TiS (I4<sub>1</sub>md)
functional: DFT-r2SCAN
elastic modulus C<sub>44</sub>: 102.2 GPa
Poisson's ratio ν<sub>H</sub> in the Hill approximation: 0.207
aggregate compressional wave velocity V<sub>P</sub>: 8.121 km/s
polycrystalline transverse sound velocity: 4.937 km/s
Θ<sub>D</sub> (elastic): 660.8 K

Ba<sub>2</sub>AuIn<sub>7</sub> (P-4m2)
functional: MS0
remark: doubtful: it includes the strain energy of another functional's geometry
ΔE<sub>f</sub>: -0.52 eV atom⁻¹

ordered Mg<sub>0.25</sub>Hg<sub>0.75</sub>S (R3m)
functional: DFT-r2SCAN
V/N: 25.2 Å³/atom

Pt<sub>2</sub>CuZn (Pmmm)
functional: DFT-r2SCAN
incompressibility: 201 GPa

RuNiAl2 (P4/mmm), +3% biaxial strain in the (100) plane
functional: DFT (LDA)
D(E) averaged from about 0.2 eV below to about 0.2 eV above E<sub>F</sub>: 0.280 states/eV per atom
mean Fermi speed: 5.459 10⁵ m/s

Sb (Imma)
functional: r²SCAN+D3(BJ)
calculated energy gap: 0.00 eV
experimental value: Sb (amorphous): band gap = 0.1 eV

Pd<sub>7</sub>AlGe<sub>2</sub> (I4/mmm)
functional: DFT-r2SCAN
crystal density: 9.740 g/cm^3
average nearest-neighbor distance: 2.543 angstrom
unit-cell edge length a: 4.005 angstrom
unit-cell edge length c: 19.49 angstrom
Pd-site bond distance averaged over the first neighbor shell: 2.752 angstrom

KAgGe<sub>2</sub>H<sub>6</sub> (Pm)
functional: DFT-PBEsol
remark: without LO-TO splitting
top zone-centre optical mode: 1866 cm⁻¹

Zn<sub>2</sub>HgSe<sub>3</sub> (P1)
functional: DFT-r2SCAN
V/N: 22.5 Å³/atom

TlPtAsO<sub>6</sub> (P312)
functional: DFT-PBEsol
D(E) averaged from about 0.2 eV below to about 0.2 eV above E<sub>F</sub>: 0.181 states/eV per atom

ordered ScIn<sub>0.5</sub>Ga<sub>0.5</sub>O<sub>3</sub> (R3), -0.75% uniaxial strain parallel to [11-20]
functional: mBJ
electron effective mass: 0.54 mₑ

Ta<sub>2</sub>RuAl<sub>3</sub> (P6<sub>3</sub>/mmc)
functional: MACE-MPA-0 (machine-learned potential)
elastic modulus C<sub>44</sub>: 95.93 GPa
Poisson's ratio ν<sub>H</sub> in the Hill approximation: 0.302
aggregate compressional wave velocity V<sub>P</sub>: 5.493 km/s
polycrystalline transverse sound velocity: 2.926 km/s
Θ<sub>D</sub> (elastic): 390.1 K

wurtz-stannite AgCd<sub>2</sub>GaS<sub>4</sub>, -1.2% uniaxial strain parallel to [001]
functional: HSE12s
calculated minimum direct band gap: 2.405 eV
experimental value: unstrained AgCd2GaS4 (Pmn21): band gap = 2.15 eV (300 K)

KCdFBrCl (P1)
functional: DFT-PBEsol
calculated energy gap: 3.49 eV

Ga2AlN2Sb (P63mc), at 0.5 GPa
functional: r²SCAN+D3(BJ)
relative volume change: -0.885 %

Na<sub>4</sub>MgSi<sub>2</sub>Se<sub>6</sub> (C2), uniaxial ε_[100] = -3%, ε<sub>⊥</sub> = 0
functional: DFT-HSE06
calculated minimum direct band gap: 3.829 eV
E(ε) − E(0): 5.210 meV/atom
uniaxial stress (tension positive): -2.138 GPa
experimental value: unstrained Na4MgSi2Se6 (C2): band gap = 2.85 eV (UV-vis-NIR diffuse reflectance)

HfNiSi<sub>3</sub> (Cmmm)
functional: BEEF-vdW
D(E) averaged from about 0.2 eV below to about 0.2 eV above E<sub>F</sub>: 0.205 states/eV per atom

Pb2CdS2Se (Imm2), +2.25% shear strain between [001] and [100]
functional: GW (G₀W₀@HSE06)
calculated energy gap: 1.29 eV

Nb<sub>4</sub>N<sub>5</sub> (I4/m)
functional: DFT-PBEsol
calculated energy gap: 0.00 eV

SrCa<sub>2</sub>Tl<sub>4</sub>O<sub>9</sub> (R32)
functional: GW (G₀W₀@PBE)
calculated minimum direct band gap: 0.926 eV

Nb<sub>3</sub>VAs<sub>4</sub>Te<sub>4</sub> (C2), pressurized to 2 GPa
functional: DFT-r2SCAN
unit-cell edge length a: 6.496 angstrom
unit-cell edge length b: 12.77 angstrom
unit-cell edge length c: 6.498 angstrom
crystal density: 7.595 g/cm^3
average nearest-neighbor distance: 2.704 angstrom
shortest V–neighbor distance in the first coordination shell: 2.756 angstrom

C<sub>18</sub>H<sub>10</sub>Cl<sub>2</sub> (P-1), pressurized to 2 GPa
functional: rev-vdW-DF2
remark: doubtful
electron effective mass: 4.13 mₑ

KNa2P (R3m)
functional: RPA@r²SCAN
ΔE<sub>f</sub>: -0.39 eV atom⁻¹

NbVB<sub>6</sub> (Cm)
functional: DFT-r2SCAN
average Nb-site bond length (12 nearest neighbors): 2.359 angstrom

Na<sub>3</sub>LuCl<sub>6</sub> (R3)
functional: DFT-PBEsol
ΔE<sub>f</sub>: -2.02 eV atom⁻¹

Ag<sub>7</sub>Al (Fmmm)
functional: SG4
D(E) averaged from about 0.2 eV below to about 0.2 eV above E<sub>F</sub>: 0.287 states/eV per atom

MoRu<sub>6</sub>Co (Cmm2)
functional: DFT-PBEsol
D(E) averaged from about 0.2 eV below to about 0.2 eV above E<sub>F</sub>: 0.951 states/eV per atom

Y<sub>2</sub>NiAl<sub>4</sub>Ge<sub>2</sub> (I4/mmm), ε<sub>biax</sub> = -1.2% in the (110) plane
functional: PET-OMat-S (machine-learned potential)
V/N: 18.2 Å³/atom

TaPtS<sub>2</sub>Se<sub>2</sub> (Pm)
functional: vdW-DF-cx
D(E) averaged from about 0.2 eV below to about 0.2 eV above E<sub>F</sub>: 0.526 states/eV per atom

ordered BaSn<sub>1.5</sub>Ge<sub>0.5</sub> (Imm2)
functional: DFT (LDA)
remark: doubtful: it includes the strain energy of another functional's geometry
ΔE<sub>f</sub>: -0.60 eV atom⁻¹

CFN (Pmmn), pressurized to 1.5 GPa
functional: PBEsol+D3(BJ)
remark: without LO-TO splitting
top zone-centre optical mode: 2283 cm⁻¹

Co3CuN (Pm-3m)
functional: DFT-r2SCAN
D(E) averaged from about 0.2 eV below to about 0.2 eV above E<sub>F</sub>: 0.382 states/eV per atom
degree of spin polarisation around E<sub>F</sub>: -57.88 %
G<sub>H</sub>: 99.50 GPa
Young's modulus (Voigt–Reuss–Hill average): 258.2 GPa
elastic modulus C<sub>11</sub>: 409.8 GPa
elastic modulus C<sub>12</sub>: 113.9 GPa